Computed values

When zirconium monobromide in No. 166 (at the lattice parameters of ZrCl) is calculated with optB88-vdW (remark: doubtful), the density of electronic states g(E) within roughly 0.2 eV on either side of the Fermi level is 0.158 states/eV per atom. When CoCu2Sn in No. 59 is calculated with LDA, the computed band gap E_g is 0.0 eV. When FeNiC2O6 in R-3 is calculated with RPBE (remark: not the ground state), the computed band gap E_g is 0.0 eV. When C (diamond, Fd-3m) is measured, the highest zone-centre phonon is 1332 cm⁻¹ (single crystal, T2g, Raman). We ran SevenNet-0 (machine-learned potential) on bct C in I4/mmm (remark: without LO-TO splitting) and found that its ω_max(Γ) is 1362 cm-1. We ran PET-OMat-S (machine-learned potential) on CoGe2PdSi2 in No. 166 and found that its volume per atom is 16 Å³ per atom. We ran RPBE on Mg2O6SiTi in No. 146 (-3% strain along [1-100], no Poisson relaxation) and found that its electron band mass is 2.25 m_e. When ordered Sn0.125Si0.875C in No. 160 is calculated with PET-OMat-S+D3(BJ) (machine-learned potential), the bulk modulus B is 200 GPa. We ran PBEsol on CoF11NaZr2 in No. 12 (+1% uniaxial deformation along [010]) and found that its net spin moment is 0.2 Bohr magnetons per atom. We ran PET-MAD-S 1.6 (machine-learned potential) on PtSiTi in No. 62 and found that its lowest zone-center optical phonon frequency (negative if imaginary) is 70.81 cm-1. We ran PBEsol on IrMnS4 in No. 14 (remark: doubtful) and found that its density of electronic states g(E) within roughly 0.4 eV on either side of the Fermi level is 0.160 states/eV per atom. We ran PW91 on ordered Sn0.125Ge0.125Si0.75 in No. 160 and found that its bulk modulus B is 75 GPa. We ran HSE06 on CaLa2SnO6 in R-3 and found that its computed smallest direct gap is 5.781 eV. We ran PBE on Fe2Ni3Pt3 in No. 115 (-2% biaxial strain parallel to (001)) and found that its density of electronic states g(E) within roughly 0.2 eV on either side of the Fermi level is 0.790 states/eV per atom, its electron spin polarization in an energy window around E_F is -55.76 % and its maximum atom-resolved spin moment is 3.118 μB. We ran SevenNet-0 (machine-learned potential) on Ga3Y in No. 194 and found that its E_form is -0.5 eV atom⁻¹. We ran EAM (force field) on FeNiPdPt in No. 47 (+2% uniaxial deformation along [010]) and found that its energy difference ΔE with respect to the unstrained lattice is 1.441 meV atom⁻¹ and its σ_uniaxial (tensile > 0) is 1.747 GPa. When BaSO4 (Pnma) is measured, the shear modulus is 22.8 GPa (295 K, Voigt-Reuss-Hill average of measured elastic constants). When BaSO4 (barite, Pnma) is measured, the Young's modulus is 57.8 GPa (polycrystal, natural massive barite). When BaSO4 in F-43m is calculated with MACE-MPA-0 (machine-learned potential), the arithmetic mean of the Voigt and Reuss shear moduli is 16.73 GPa, the VRH-averaged elastic modulus E is 45.04 GPa, the c11 is 60.89 GPa, the c12 is 42.54 GPa and the c44 is 25.00 GPa.